{"formula": "alpha-SnS", "sg": "Pnma", "xc": "DFT (PBE)", "volume [Å³ per atom]": 25.6, "experiment": "volume 24.19 Å³/atom (diffraction)"}
{"formula": "Heusler SnHfRu2", "sg": "Fm-3m", "xc": "r2SCAN meta-GGA", "volume [Å³ per atom]": 16.4}
{"formula": "cubic Mo4GaS8", "xc": "revPBE", "volume [Å³ per atom]": 18.6, "experiment": "volume 17.77 Å³/atom (diffraction)"}
{"formula": "Ga3SmK3B12S12I", "sg": "P6322", "xc": "B3LYP", "volume [Å³ per atom]": 22.0, "experiment": "volume 21.05 Å³/atom (293 K, diffraction)"}
{"formula": "zircon-type VLuO4", "xc": "revPBE", "volume [Å³ per atom]": 13.4, "experiment": "volume 12.80 Å³/atom (298 K, diffraction)"}
{"formula": "gamma-CuBr", "sg": "F-43m", "xc": "DFT (PBE)", "volume [Å³ per atom]": 23.4, "experiment": "volume 23.03 Å³/atom (diffraction)"}
{"formula": "Nb2Rb3AsSe11", "sg": "Cc", "xc": "DFT (PBE)", "volume [Å³ per atom]": 31.9, "experiment": "volume 29.12 Å³/atom (diffraction)"}
{"formula": "NaB3O5", "sg": "P21/c", "xc": "BEEF-vdW", "volume [Å³ per atom]": 11.5, "experiment": "volume 11.12 Å³/atom (diffraction)"}
{"formula": "calcium iron antimonide CaFe4Sb12", "sg": "Im-3", "xc": "optB88-vdW", "volume [Å³ per atom]": 23.0}
{"formula": "K2ZnSn2Se6", "sg": "P4/ncc", "xc": "HSEsol", "volume [Å³ per atom]": 29.6, "experiment": "volume 29.55 Å³/atom (293 K, diffraction)"}
{"formula": "delta-TiH2", "sg": "Fm-3m", "xc": "r2SCAN meta-GGA", "volume [Å³ per atom]": 7.1, "experiment": "volume 7.42 Å³/atom (diffraction)"}
{"formula": "Er-Au compound ErAu", "sg": "Pm-3m", "xc": "MS2", "volume [Å³ per atom]": 21.6, "experiment": "volume 21.94 Å³/atom (diffraction)"}